DFT results

With optB88-vdW, we obtain for PtSTe (F-43m, #216) a volume of 25.7 Å³/atom.
Calculations on TiCoNi2Al2 (Amm2) (at 12 GPa) with PET-OMat-S (machine-learned potential) yield a volume of 11.8 Å³/atom.
Calculations on Sr2Tl2NP (Pmmm, #47) with DFT-PBE yield a volume of 29.4 Å³/atom.
With DFT-PBEsol, we obtain for Ga6AlAs6Sb (Cm) (at 4 GPa) a volume of 22.6 Å³/atom.
Calculations on Au5Pb2O6 (P-31m, #162) with DFT-PBE yield a volume of 16.2 Å³/atom.
With EAM (force field), we obtain for CsCl-type PdMg (Pm-3m) a volume of 17.9 Å³/atom. In the lab, PdMg (Pm-3m) shows a volume of 15.78 Å³/atom (diffraction).
With PBE+D3, we obtain for InGaP2 (P3m1, #156) (-1.6% biaxial strain in the (0001) plane) a volume of 22.7 Å³/atom.
With Stillinger-Weber (force field), we obtain for Zn4S2SeTe (Pmm2, #25) (-2% biaxial strain in the (010) plane) a volume of 22.3 Å³/atom.
With DFT-PBE, we obtain for Pb6S3SeTe2 (P2/m, #10) (-1.5% biaxial strain in the (001) plane) a volume of 29.9 Å³/atom.
With MACE-MPA-0 (machine-learned potential), we obtain for Lu4AlNbO10 (Cc, #9) (+3% biaxial strain in the (001) plane) a volume of 14.8 Å³/atom.
Calculations on AgLiCl2 (R-3m, #166) with DFT-PBEsol yield a volume of 18.5 Å³/atom.
With MACE-MPA-0 (machine-learned potential), we obtain for LuBi2O4Cl (P4/mmm, #123) a volume of 16.9 Å³/atom. As measured, LuBi2O4Cl (P4/mmm) has a volume of 16.18 Å³/atom (diffraction).
With MEAM (force field), we obtain for FeCoNi6 (P4/mmm) a volume of 11.1 Å³/atom.
Calculations on Ga3AlN4 (P3m1, #156) (+1% biaxial strain in the (0001) plane) with DFT (LDA) yield a volume of 11.1 Å³/atom.
With DFT-PBEsol, we obtain for Ag3Ni2In (P-6m2, #187) a volume of 15.3 Å³/atom.
Calculations on Sr2TiSnO6 (I4/m, #87) with DFT-PBEsol yield a volume of 12.5 Å³/atom.